Simulation summary

With DFT-r2SCAN, we obtain for Y8Rh5C12 [C2/m] a K_0 of 117 GPa. With DFT-PBEsol, we obtain for Hf4NbC5 [R-3m] a K_0 of 263 GPa. With DFT-r2SCAN, we obtain for LaNi4Pt [Cmmm] a K_0 of 158 GPa. Calculations on ScFePd6 [Fm-3m] with DFT-r2SCAN yield a K_0 of 171 GPa. Calculations on infinite-layer CaCuO2 with DFT-r2SCAN yield a K_0 of 137 GPa. In the lab, it shows a bulk modulus of 96 GPa. With DFT-PBEsol, we obtain for Mo4N3 [Imm2] a K_0 of 364 GPa. Calculations on Y2InSn3 [Amm2] with r2SCAN+rVV10 yield a K_0 of 65 GPa. Calculations on BaCd(SeO3)2 [Pnma] with DFT-r2SCAN yield a K_0 of 54 GPa.